DFT results

| crystal | space group | case | experimental value | theory | remark | magnetic moment [μB/atom] |
|---|---|---|---|---|---|---|
| orthorhombic Fe2Co3Mn3 | Pmmm | - | - | PBE | doubtful | 0.6 |
| tetragonal Ni2MnGa | I4/mmm | - | Ni2MnGa (Fm-3m): saturation moment per atom = 1 μB (bulk samples) | vdW-DF-C09 | - | 1.0 |
| orthorhombic CrAs | - | - | CrAs (zincblende, F-43m): saturation moment per atom = 1.5 μB (film, 300 K, epitaxial on GaAs(001), field in plane, SQUID magnetometry) | PBEsol | - | 1.2 |
| VGeSn | Fdd2 | (010) surface, 11.2 Å film | - | PBE | - | 0.2 |
| tetragonal MnAl(110) | P4/mmm | 15.5 Å thick film | - | PBEsol | - | 1.2 |
| rhombohedral NaCoOTe(11-20) | R3m | 4.9 Å thick film | - | PBEsol | doubtful: the cells may differ in a second way, such as a distortion that only some of them made, so their differences needn't come from the stated change | 0.7 |
| Fe3Co2Pt | P2/m | (100) surface, 6.3 Å film | - | PBE | - | 2.1 |
| Mn2PtNi9 | Cmmm | - | - | PBE | - | 0.9 |
| cubic Be3Mn(111) | Pm-3m | 7.4 Å thick film | - | LDA | - | 0.0 |
| monoclinic NiWO4(001) | - | 4.9 Å thick film | - | HSE06 | - | 0.3 |
| cubic Ni(110) | Fm-3m | 3.7 Å thick film | - | LDA | - | 0.7 |
| FeCo3Si4 | R3 | - | - | LDA | - | 0.1 |
| rhombohedral CrSiTe3 | R-3 | - | saturation moment per atom = 0.6 μB (layered van der Waals honeycomb, single crystal, 2 K, isothermal magnetization) | r2SCAN+D3(BJ) | - | 0.6 |
| L12 Fe3Pt(111) | Pm-3m | 4.2 Å thick film | - | PBE | - | 2.3 |
| TiNbO4 | - | slab model of the (100) surface, approximately 13 Å in thickness, {110}-oriented in the parent tetragonal frame, sulfur in place of the outermost oxygen | - | HSEsol | - | 0.1 |
| Fe3CoB2 | Fmm2 | (110) surface, 7.2 Å film | - | r²SCAN | - | 1.5 |
| monoclinic MoVS3Te | Pm | two-dimensional (2D) nanosheet, 2L | - | PBE+D3(BJ) | - | 0.1 |
| Co2NiCu2 | Immm | - | - | LDA | - | 0.7 |
| PtCoNi6 | P4/mmm | - | - | r2SCAN+rVV10 | - | 0.9 |
| TiFeCo2 | Fm-3m | - | - | PBEsol | - | 1.3 |
| 1T-FeCl2 | - | two-dimensional (2D) nanosheet, 1L | - | rev-vdW-DF2 | - | 1.3 |
| monoclinic Co3Cl5Br | Cm | - | - | rev-vdW-DF2 | - | 1.0 |
| rhombohedral TiCrCN(11-20) | R3m | 5.9 Å thick film | - | PBEsol | not the ground state | 0.0 |
| L12 Ni3Fe(111) | - | 8.2 Å thick film | - | BLYP | - | 1.2 |
| NiAg | P-6m2 | (11-20) surface, 4.0 Å film | - | PBEsol | doubtful | 0.3 |
| CuFeOSe | P3m1 | (11-20) surface, 7.0 Å film | - | revPBE | not the ground state | 1.0 |
| hexagonal NiFe | P-6m2 | - | Fe0.5Ni0.5 (alloy, Fm-3m): saturation moment per atom = 1.56 μB (single crystal, 300 K, disordered, volume magnetization) | PBE | - | 1.6 |
| orthorhombic Fe2C | Pnnm | - | Fe2C (ε): saturation moment per atom = 1.15 μB | PBE | - | 1.1 |
| ZrN | - | slab model of the (10-10) surface, thickness ≈ 8 Å, Mo substituted for the outermost Zr | - | vdW-DF-C09 | - | 0.1 |
| GeCrTe3 | R-3 | sheet, 2 layers | - | PBE+D3(BJ) | - | 0.6 |
| Fe3NiSbAs7 | Pm | - | - | AM05 | - | 0.1 |
| cubic MnPtAs(110) | F-43m | 10.5 Å thick film | - | PBEsol | - | 1.3 |